Calculated properties

A neutral O vacancy (site 2 of 3) in MgTaNbO6 (space group P42nm) (36-atom cell, from the pure elements) was studied in SevenNet-l3i5 (machine-learned potential), where its formation energy equals 5.1 eV. Within DFT-PBEsol, zinc cadmium telluride (ZnCdTe2) (space group Pm, monoclinic) is found to have a highest zone-centre vibration of the computed cell of 171.6 cm⁻¹ and an energy of mixing from ZnTe and CdTe in the R3m structure of 10.75 meV/atom. Within HSE06@PBE, a two-dimensional crystal of zirconium selenide (ZrSe2) is found to have a calculated band gap of 1.2 eV. A neutral Br vacancy defect in bromargyrite (AgBr) (32 atoms per supercell) was studied in DFT-PBEsol, where its calculated widest gap near the Fermi level equals 1.064 eV and its calculated gap between filled and empty levels equals 0.000 eV. In the lab, undoped AgBr (Fm-3m) shows a band gap of 2.8 eV (probably optical gap). Within DFT (r2SCAN), BIn3Sb2As2 (space group Amm2) is found to have a formation energy of 0.0 eV per atom. Within r2SCAN+D3(BJ), a neutral Se-on-Te antisite (site 4 of 5) in BiSb3SeTe5 (space group Cm, monoclinic) (relative to the pure elements, supercell of 30 atoms) is found to have a formation energy of -0.1 eV. Within DFT-PBEsol, a neutral Cu-on-Se antisite in chalcopyrite InCuSe2 (space group I-42d, tetragonal) (relative to the pure elements, supercell of 32 atoms) is found to have a formation energy of 2.9 eV. Within rev-vdW-DF2, MgSn3O4 (space group Pmm2) is found to have a calculated smallest direct gap of 1.950 eV. Within hybrid DFT (HSE06), a two-dimensional crystal of 2H-WSSe (1-layer) is found to have a calculated band gap of 2.2 eV. Experiment gives WSSe (P3m1) an optical gap of 1.84 eV (film, 1 layer, photoluminescence band centre). Within DFT-PBE, a neutral Al-on-Cu antisite in intermetallic CuAl2 (space group Cmmm, orthorhombic) (supercell of 36 atoms, under copper-rich conditions) (remark: doubtful: it includes the strain energy of another functional's geometry) is found to have a formation energy of 0.4 eV. Within DFT (r2SCAN), intermetallic TiW2(100) (space group C2/m, monoclinic) (15.7-Å-thick slab) is found to have a work function of 3.7 eV. GaIn3AlP3As2 (space group Pm, monoclinic) was studied in DFT (LDA) (remark: doubtful: it includes the strain energy of another functional's geometry), where its formation energy equals -0.3 eV per atom. Within DFT-PBEsol, a neutral Pb-on-Te antisite in rocksalt PbTe (32 atoms per supercell) is found to have a mean outward shift of the defect site's first shell of neighbours of 0.013 Å and a largest shift of a host atom of 0.013 Å. Within DFT (LDA), intermetallic CoNi2Fe (space group P4/mmm, tetragonal) is found to have a density of states within about 0.4 eV of the Fermi level of 0.970 states/eV per atom, a spin polarisation near the Fermi level of -45.88 % and a largest spin moment on one atom of 2.682 μB. AlGa2AsSb2 (space group Cmc21, orthorhombic) was studied in PBEsol+D3(BJ), where its bulk modulus equals 61 GPa. The (100) surface of LaCuAl3 (space group I4mm) (8.5 Å film) was studied in PET-MAD-S 1.6 (machine-learned potential), where its surface energy equals 1.3 J/m².